rhodochrosite (MnCO3) (space group R-3c), +2% uniaxial strain along [0001], other dimensions held
functional: DFT-r2SCAN
average distance from each atom to its closest neighbor: 1.474 angstrom
shortest O–neighbor distance in the first coordination shell: 1.293 angstrom
largest O–ligand distance in the first coordination shell: 1.293 angstrom

Ti4InPbN2 (space group P-6m2), on the lattice of Ti4InGeN2
functional: DFT-r2SCAN
calculated VBM–CBM gap: 0.00 eV

Ba1 Sr2 Zn4 (space group #71)
functional: DFT-HSE06
electronic DOS in a window of about ±0.2 eV centered on the Fermi energy: 0.782 states/eV per atom

Co1 Ni3 Sn2 Y4 (space group #8), -1% biaxial strain in the (010) plane
functional: DFT-r2SCAN
calculated VBM–CBM gap: 0.00 eV

B1 P1 Zr2 (space group #63)
functional: DFT-PBEsol
remark: without LO-TO splitting
maximum zone-center phonon frequency (no LO-TO splitting): 495 cm⁻¹

Na2 Se4 Si1 Zn1 (space group #121)
functional: WC
volume per atom: 25.9 Å³/atom

Ag2 Au4 Cd3 (space group #12), -2.4% biaxial strain in the (010) plane
functional: r2SCAN+D3(BJ)
electronic DOS in a window of about ±0.2 eV centered on the Fermi energy: 0.286 states/eV per atom
mean biaxial stress (tension positive): -3.687 GPa

C2 Sb1 Sn1 Zr4 (space group #187)
functional: PET-OMat-S (machine-learned potential)
lowest optical phonon frequency at Γ (imaginary shown as negative): 68.88 cm⁻¹

NiFe3O6 (space group Cmmm), -3% uniaxial strain along [001]
functional: MS0
calculated VBM–CBM gap: 0.00 eV

C7H16F3NO3S (space group #2), at 1 GPa
functional: rVV10
remark: doubtful: the cell isn't fully relaxed
volume per atom: 8.7 Å³/atom
measured: C7H16F3NO3S (P-1) at ambient pressure: volume = 10.01 Å³/atom (173 K, diffraction)

MoPd3Rh5 (space group Imm2)
functional: optB88-vdW
electronic DOS in a window of about ±0.2 eV centered on the Fermi energy: 1.030 states/eV per atom

Cl2 Cr2 O1 Te1 (space group #59), at 1 GPa
functional: DFT-PBEsol
electronic DOS in a window of about ±0.4 eV centered on the Fermi energy: 0.476 states/eV per atom
spin polarisation in the vicinity of the Fermi level: 89.48 %
maximum site-projected spin moment: 3.824 Bohr magnetons

Au1 Co1 In6 Ni1 Pd1 (space group #6)
functional: TM
calculated VBM–CBM gap: 0.00 eV

orthorhombic magnesium silicon nitride (space group #33), +1.6% uniaxial strain along [001]
functional: TASK
hole effective mass (harmonic mean over directions): 1.453 m₀

Co1 Ir8 (space group #139)
functional: DFT-PBEsol
lowest optical phonon frequency at Γ (imaginary shown as negative): 118.6 cm⁻¹

Hf2 Se7 Te1 Zr2 (space group #6)
functional: MACE-MPA-0+D3(BJ) (machine-learned potential)
volume per atom: 25.0 Å³/atom